{"formula": "ordered Si₂.₅Ge₀.₅C₂", "sg": "I-4", "xc": "rSCAN", "calculated energy gap [eV]": 1.17}
{"formula": "wurtzite SnC", "sg": "P63mc", "case": "started as wurtzite", "xc": "HSE03", "calculated smallest direct gap [eV]": 1.584}
{"formula": "fluorite-type LuH2", "sg": "Fm-3m", "xc": "MACE-MPA-0 (machine-learned potential)", "volume [Å^3/atom]": 10.5, "experiment": "volume = 10.62 Å³/atom (diffraction)"}
{"formula": "AuIn₃", "sg": "Pm-3n", "xc": "PBE", "remark": "doubtful", "density of states N(E) averaged over approximately EF ± 0.2 eV [states/eV per atom]": 0.406}
{"formula": "Y₂GeHfO₇", "sg": "Cm", "xc": "PBE", "Debye temperature from elastic constants [K]": 371.6}
{"formula": "CaZn₂S₂Se", "sg": "Imm2", "xc": "PBEsol", "lowest zone-centre optic mode frequency (negative when imaginary) [cm^-1]": 41.77, "direction-averaged optical dielectric constant": 5.652, "mean long-wavelength refractive index": 2.377}
{"formula": "Ga₅AlP₆", "sg": "P3m1", "xc": "HSE06@PBE", "calculated energy gap [eV]": 2.29}
{"formula": "ordered Hg₀.₈Zn₀.₂S", "sg": "I-4m2", "xc": "Stillinger-Weber (force field)", "volume [Å^3/atom]": 24.0}
{"formula": "InScN2", "sg": "P3m1", "case": "+1% biaxial strain in the (0001) plane", "xc": "PBE0", "calculated energy gap [eV]": 3.17}
{"formula": "Li₂Pt₇Pd₇", "sg": "C2", "case": "(001)-plane biaxial strain: +1.5%", "xc": "PBEsol", "volume [Å^3/atom]": 14.6}
{"formula": "Sr₂PbZrO₆", "sg": "P4/mmm", "case": "pressure: 4.5 GPa", "xc": "WC", "calculated energy gap [eV]": 0.91}
{"formula": "cubic CeO₂", "xc": "revPBE", "calculated energy gap [eV]": 1.91, "experiment": "band gap = 3.23 eV (fluorite, diffuse reflectance)"}
{"formula": "Y₂Sc₃N₅", "sg": "C2/m", "case": "(001)-plane biaxial strain: -0.75%", "xc": "PBE", "volume [Å^3/atom]": 12.6}
{"formula": "CoAsP", "sg": "P2₁", "case": "(001)-plane biaxial strain: -1.2%", "xc": "PBE", "remark": "doubtful", "strain perpendicular to the (001) plane [%]": 0.736}
{"formula": "ordered CsAgSi₀.₅Ge₀.₅O₃", "sg": "C2", "xc": "PBE+D3(BJ)", "electron effective mass [m_e]": 0.42}
{"formula": "ordered In₀.₅Al₀.₅P₀.₅Sb₀.₅", "sg": "R3m", "xc": "PBEsol", "lattice parameter a [angstrom]": 4.212, "c-axis length [angstrom]": 21.07, "ρ [g cm⁻³]": 4.534, "mean NN distance [angstrom]": 2.553}